## Li₂PdH₃ [No. 12]
r2SCAN results
bulk modulus: 53 GPa

## CrB₄O₆N [No. 186], temperature: 300, grain: 20
Boltzmann equation in r2SCAN+U results
remark: without scattering by spins
mean lattice thermal conductivity at 300 K by the Boltzmann equation in r2SCAN+U: 71.88 W/(m K)
lattice thermal conductivity in its worst direction at 300 K by the Boltzmann equation in r2SCAN+U: 66.50 W/(m K)
ratio of the best direction's lattice thermal conductivity to the worst's at 300 K by the Boltzmann equation in r2SCAN+U: 1.24
mean lattice thermal conductivity in r2SCAN+U at 300 K in grains of 20 nm: 10.7 W/(m K)

## Ba₃WO₆ [No. 225]
r2SCAN results
net moment: 0.00 μB/atom

## Pt4InBiTe2 [P-6m2]
r2SCAN results
shear modulus: 32 GPa
Young's modulus: 89 GPa

## TaBeSi [P63/mmc]
r2SCAN results
density: 9.51 g/cm³
energy above competing phases: 167 meV/atom
cohesive energy: 5.77 eV/atom
states at Fermi level: 0.30 per eV per atom

## FeSn₂SbO₈ [No. 3]
Boltzmann equation in the hybrid HSE06 results
share of the lattice thermal conductivity that is tunnelling between modes at 300 K by the Boltzmann equation in HSE06: 1.44 %
mean width of the phonons, as a share of their frequency, at 300 K by the Boltzmann equation in HSE06: 0.92 %

## Ba₄La₄AlTi₇O₂₁N₃ [No. 1]
r2SCAN results
energy of formation: -3.27 eV/atom

## KAgMo₆S₆ [No. 174]
r2SCAN results
volume: 21.2 Å³/atom

## MgHgCd₂S₄ [No. 121]
r2SCAN+rVV10 results
density: 4.90 g/cm³
energy above competing phases: 29 meV/atom
cohesive energy: 3.04 eV/atom

## TlBi₂SbTe₂I₆ [No. 5], (112)-oriented surface
r2SCAN+rVV10 results
surface energy: 0.21 J/m2

## Y₄BS₃ [No. 65]
PBEsol results
volume: 20.1 Å³/atom

## BaLaNb₂O₃N₃ [No. 1]
HSE06 results
volume: 13.7 Å³/atom

## InGeSe [No. 166]
HSE06+D3 results
energy of formation: -0.39 eV/atom

## Cs4Te2Se3S [Pm], (101) surface
r2SCAN+rVV10 results
surface energy: 0.24 J/m2

## Zn4GeO6 [I-42d]
HSE06 results
energy of formation: -1.57 eV/atom

## Y₂ReO₅ [No. 87], (101)-oriented surface
r2SCAN results
surface energy: 0.95 J/m2

## Y₃AlSi₅ [No. 109]
PBEsol results
energy of formation: -0.63 eV/atom

## LiBa₃Ru₂O₉ [No. 63]
r2SCAN results
volume: 13.7 Å³/atom
observed: LiBa3Ru2O9 (P63/mmc): volume = 13.65 Å³/atom (293 K, diffraction)

## Ag [No. 225], (211)-oriented surface
r2SCAN results
surface energy: 1.04 J/m2
observed: Ag (Fm-3m): mean surface energy = 1.13 J/m² (solid-vapor interface)

## wurtsalt ZnZrN2 [P3m1]
HSE06 results
least vertical distance from the electrons' band to the next, near its edge, in HSE06, up to 5 eV: 1.65 eV

## SiB2O5 [P3121]
r2SCAN results
energy of formation: -2.71 eV/atom

## TaAsO₅ [No. 2]
r2SCAN results
net moment: 0.00 μB/atom

## Mg₃TiO₄ [No. 139]
r2SCAN+U results
bulk modulus: 165 GPa

## LiBeSi [P63/mmc]
PBEsol results
energy of formation: -0.03 eV/atom